In experiments on MgSiN2 (Pna21), the smallest direct gap is 6.35 eV (film, optical transmittance). HSE06@PBE predicts that orthorhombic magnesium silicon nitride has a calculated direct gap Eg,dir of 5.946 eV.
DFT-PBE predicts that orthorhombic SrCaTi2O6 (Cmcm) (-2.25% biaxial strain in the (010) plane, other dimensions held) has a calculated direct gap Eg,dir of 2.289 eV.
PBE0@PBE predicts that orthorhombic GeZrO4 (Cmmm) has a calculated direct gap Eg,dir of 3.978 eV.
hybrid DFT (HSE06) gives orthorhombic Cd4SSe2Te (Pmm2) a calculated direct gap Eg,dir of 1.162 eV.
HSE06@PBE predicts that rhombohedral LaBi2AlO6 (R3) (at 7.5 GPa) has a calculated direct gap Eg,dir of 3.969 eV.
As measured, Al2O3 (sapphire, R-3c) at ambient pressure has a band gap of 9.0 eV. HSE06@PBE gives theta-aluminum oxide (at 5 GPa) a calculated direct gap Eg,dir of 6.928 eV.
GW (G0W0@PBE) gives trigonal Al2GaP2As (P3m1) a calculated direct gap Eg,dir of 2.124 eV.
GW (G0W0@PBEsol) predicts that 1T-hafnium disulphide (+1% uniaxial strain along [1-100]) has a calculated direct gap Eg,dir of 2.722 eV.
GW (G0W0@PBE) predicts that cubic perovskite rubidium lead triiodide has a calculated direct gap Eg,dir of 2.099 eV.
GW (G0W0@LDA) predicts that trigonal Na3Cl2I (P-3m1) (+2.4% biaxial strain in the (0001) plane, other dimensions held) has a calculated direct gap Eg,dir of 5.068 eV.
PBE0@PBE gives monoclinic NaH2PO3Te (Cm) a calculated direct gap Eg,dir of 4.726 eV.
Experimentally, MgZnO2 (alloy, P63mc) has a band gap of 4.5 eV (film). HSE06@PBE predicts that rhombohedral MgZnO2 (R3m) (at 2 GPa) has a calculated direct gap Eg,dir of 3.505 eV.
hybrid DFT (HSE06) gives phenacite-type germanium(IV) nitride a calculated direct gap Eg,dir of 3.237 eV.
As measured, ZnGeN2 (Pna21) has a band gap of 3.4 eV (photoluminescence). mBJ predicts that rhombohedral ZnGeN2 (zinc germanium nitride) (R3m) (remark: doubtful: the gap is so narrow that the bands may be crossed or inverted) has a calculated direct gap Eg,dir of 0.018 eV.
hybrid DFT (HSE06) predicts that SnSiGe2 (P-4m2) has a calculated direct gap Eg,dir of 0.498 eV.
DFT (r2SCAN) predicts that cubic Pb2HfTiO6 (Fm-3m) (+2.4% uniaxial strain along [110], other dimensions held) has a calculated direct gap Eg,dir of 2.859 eV.
hybrid DFT (HSE06) gives rhombohedral HgMg4S3Se2 (R3m) a calculated direct gap Eg,dir of 1.808 eV.
DFT-PBEsol gives SiGe (P3m1) a calculated direct gap Eg,dir of 0.457 eV.
DFT (LDA) predicts that O3-nickel dioxide (started as R-3m) has a calculated direct gap Eg,dir of 1.151 eV.
r2SCAN+rVV10 predicts that trigonal Cs2TiF6 (caesium hexafluorotitanate) (P-3m1) (+1.5% biaxial strain in the (0001) plane, other dimensions held) has a calculated direct gap Eg,dir of 5.504 eV.
HSE06@PBE gives a nanosheet of InGaSSe (-1% biaxial strain in its plane) a calculated direct gap Eg,dir of 2.178 eV.
HSE06@PBE predicts that trigonal NaAgCl2 (P-3m1) (-0.75% biaxial strain in the (0001) plane) has a calculated direct gap Eg,dir of 3.101 eV.
Experimentally, Al0.5Ga1.5O3 (alloy, monoclinic beta, C2/m) has a band gap of 5.15 eV (film, XPS energy loss onset). PBE0@PBE predicts that monoclinic Ga3AlO6 (Cm) (at 2 GPa) has a calculated direct gap Eg,dir of 5.130 eV.
HSE06@PBE predicts that hexagonal Ge3Si3N8 (P-6) (+0.8% biaxial strain in the (0001) plane) has a calculated direct gap Eg,dir of 4.583 eV.